First-principles data

Calculations on Zn4Cu2La3 [C2/m] with DFT (r2SCAN) yield a min. La–1NN distance of 3.129 Å and a longest center-to-vertex distance in the La coordination polyhedron of 3.720 Å.
With DFT (r2SCAN), we obtain for ordered Ge0.5Si0.5O2 [I41md] (+3% equibiaxial strain in (001), other strain components zero) a lowest ω_opt(Γ) (< 0 if imaginary) of 174.3 cm⁻¹, a relative permittivity ε_r (electronic contribution, averaged over directions) of 3.697, a directionally averaged long-wavelength refractive index of 1.923 and a Δn (n_e − n_o) of 0.062.
With PET-OMat-S (machine-learned potential), we obtain for ordered TiSi0.5Ge0.5 [C2/m] (biaxial ε_∥ = +1%, (100) plane) a volume of 16 Å3/atom.
Calculations on WNa4O5 [I4] with hybrid DFT (HSE06) yield a volumetric mass density of 4.630 g/cc, an average nearest-neighbor distance of 2.023 Å, an a-axis lattice constant of 7.128 Å, a lattice constant c of 5.022 Å and a mean distance d_avg of the 5 nearest atoms from the Na site of 2.392 Å.
Calculations on Sn2Au2CuAg [Immm] (+2% uniaxial deformation along [100]) with DFT (PBEsol) yield a volume of 19 Å3/atom.
With DFT (r2SCAN), we obtain for Mn3Sn [P63/mmc] (remark: doubtful) a formation enthalpy of 0.0 eV per atom.
With M05-2X, we obtain for AgLa5S8 [I-4] a calculated VBM–CBM gap of 4.8 eV.
Calculations on PdTe [F-43m] with r2SCAN-L yield a D(E) averaged from about 0.2 eV below to about 0.2 eV above E_F of 0.872 states/eV per atom, an average band velocity magnitude at E_F of 6.909 10⁵ m/s and a total-energy difference E − E_P63/mmc of 195.8 meV per atom.
Calculations on SrHfTeO6 [P312] with DFT (PBEsol) (remark: doubtful) yield a harmonic mean of the directional hole effective masses of 5.303 m0.
With rSCAN, we obtain for AgCu [Pmma] (remark: doubtful: it includes the strain energy of another functional's geometry) a formation enthalpy of 0.1 eV per atom.
Calculations on Al2PtPdLu4 [Pmm2] with PET-OMat-S (machine-learned potential) yield a bulk modulus B of 79 GPa.
Calculations on MoHf11 [Immm] with DFT (PBEsol) yield an elastic-constant Debye temperature T_D of 198.8 K.
Calculations on Sr4GeS5 [I4/m] with hybrid DFT (HSE06) yield a calculated min. direct gap of 2.537 eV.
With HSE06+D3, we obtain for C5H6N2O5 [P-1] an a-axis lattice constant of 5.862 Å, a b-axis lattice constant of 6.750 Å, a lattice constant c of 9.473 Å, a volumetric mass density of 1.756 g/cc, an average nearest-neighbor distance of 1.113 Å and a min. C–1NN distance of 1.078 Å. In experiments on C5H6N2O5 (P-1), a = 5.899, b = 6.929, c = 9.592 Å (single crystal, 298 K, single-crystal X-ray diffraction, on the paper's own axes).
With DFT (PBEsol), we obtain for La2VNiO6 [R-3] (remark: not the ground state) a volume of 12 Å3/atom.
Calculations on LaSrPSe [R3m] with DFT (PBEsol) (remark: without LO-TO splitting) yield a highest-frequency Γ mode without LO–TO splitting of 241 cm⁻¹.
Calculations on CrPd3 [I4/mmm] (-2.4% biaxial strain in the (001) plane) with DFT (PBEsol) yield a D(E) averaged from about 0.2 eV below to about 0.2 eV above E_F of 1.248 states/eV per atom, a spin polarization ratio near the Fermi energy of 56.77 %, a maximum atom-resolved spin moment of 2.581 Bohr magnetons, a MAE per atom (> 0 for easy axis) of -0.041 meV per atom, a uniaxial magnetocrystalline anisotropy constant K_u (positive for easy axis) of -0.470 MJ/m³ and a μ_orb of the most magnetic element of 0.029 Bohr magnetons.
Calculations on InCu3AuAg [P-3m1] (0% unlike-species pairs, P-3m1 ordering) with PET-OMat-S (machine-learned potential) yield a volume of 15 Å3/atom.
Calculations on IrSF [P3m1] with r2SCAN+rVV10 yield a harmonic mean of the directional hole effective masses of 0.914 m0.
Calculations on Au4TiTa7 [I4mm] with hybrid DFT (HSE06) yield a calculated VBM–CBM gap of 0.0 eV.
With WC, we obtain for half-Heusler CoVGe (remark: doubtful) a harmonic mean of the directional hole effective masses of 1.418 m0.
With DFT (LDA), we obtain for AuPdHf [I4mm] (remark: doubtful: it includes the strain energy of another functional's geometry) a formation enthalpy of -0.8 eV per atom.
With DFT (r2SCAN), we obtain for CsInBiH [P3m1] (+1% biaxial strain in the (0001) plane) a volume of 34 Å3/atom.
Calculations on fluorite-type NiSi2 with GFN1-xTB (tight binding) yield an elastic tensor component C11 of 95.06 GPa, an elastic tensor component C12 of 97.97 GPa and an elastic tensor component C44 of 17.66 GPa.